First-principles data

Calculations on YTeF (P63/mmc, no. 194) (uniaxial strain ε = +2.4% along [11-20]) with SevenNet-0 (machine-learned potential) yield an average volume per atom of 25.1 Å³/atom.
Calculations on Mo3WS6Se2 (Imm2, no. 44) (at p = 1 GPa) with rev-vdW-DF2 yield an average volume per atom of 18.2 Å³/atom.
With PBEsol, we obtain for Ru2PO5 (I41/amd, no. 141) an average volume per atom of 11.3 Å³/atom.
With r²SCAN, we obtain for RbKMoCl4Br2 (C2) (-1.2% uniaxial strain along [001]) an average volume per atom of 29.4 Å³/atom.
With r²SCAN, we obtain for Zn3HgBeSe5 (Imm2, no. 44) an average volume per atom of 22.8 Å³/atom.
With r²SCAN, we obtain for NbZr5C5 (C2/m, no. 12) (uniaxial strain ε = +0.75% along [001]) an average volume per atom of 13.9 Å³/atom.
With PBEsol, we obtain for NpSi2 (C2/c, no. 15) ((010) in-plane biaxial strain of +2%) an average volume per atom of 18.2 Å³/atom.
With MACE-MPA-0 (machine-learned potential), we obtain for Fe5Si7 (I4mm, no. 107) an average volume per atom of 12.7 Å³/atom.
With rev-vdW-DF2, we obtain for Sc2Pb2S3Po2 (P-3m1, no. 164) an average volume per atom of 26.7 Å³/atom.
Calculations on VMnInF6 (P312, no. 149) (uniaxial strain ε = -1.2% along [11-20]) with r²SCAN yield an average volume per atom of 16.7 Å³/atom.
With PBEsol, we obtain for Ga5FeOs4 (P4/mmm, no. 123) ((110) in-plane biaxial strain of +1.6%) an average volume per atom of 13.6 Å³/atom.
With PBEsol, we obtain for TaW5 (P4/mmm, no. 123) ((001) in-plane biaxial strain of +1%) an average volume per atom of 16.2 Å³/atom.
Calculations on SnCdTe2 (R3m) with LDA yield an average volume per atom of 38.0 Å³/atom.
With PET-OMAD-S (machine-learned potential), we obtain for Co2AlSn2 (P-3m1) (+1% biaxial strain in the (10-10) plane) an average volume per atom of 15.9 Å³/atom.
Calculations on Cd2Pb3S5 (R-3m, no. 166) with HSE06 yield an average volume per atom of 23.9 Å³/atom.
Calculations on InScTi6N2 (P4/mmm, no. 123) with PBEsol yield an average volume per atom of 14.6 Å³/atom.
Calculations on Ni3CoSi4 (Pmc21, no. 26) with SevenNet-l3i5 (machine-learned potential) yield an average volume per atom of 12.1 Å³/atom.
With r²SCAN, we obtain for PdIr2Zr (P4/mmm, no. 123) an average volume per atom of 15.7 Å³/atom.
Calculations on InSc2Al4N7 (R3m) with r²SCAN yield an average volume per atom of 12.3 Å³/atom.
With SevenNet-0+D3(BJ) (machine-learned potential), we obtain for C14H12Br4 (P-1, no. 2) (at p = 1.5 GPa) an average volume per atom of 11.0 Å³/atom. Experiment gives C14H12Br4 (P-1) at ambient pressure a volume of 12.28 Å³/atom (100 K, diffraction).
Calculations on NbTaK2O6 (Cm, no. 8) with r²SCAN yield an average volume per atom of 12.8 Å³/atom.
With r²SCAN, we obtain for V2TiSi2C5 (P3m1) an average volume per atom of 11.3 Å³/atom.
With SevenNet-l3i5 (machine-learned potential), we obtain for GaAuBa (Pnma, no. 62) (remark: doubtful: it relaxed to a cell whose proportions differ from the given one's by over 8%) an average volume per atom of 27.5 Å³/atom.
With MACE-MPA-0 (machine-learned potential), we obtain for Ag2TaNbO6 (R3) an average volume per atom of 12.7 Å³/atom.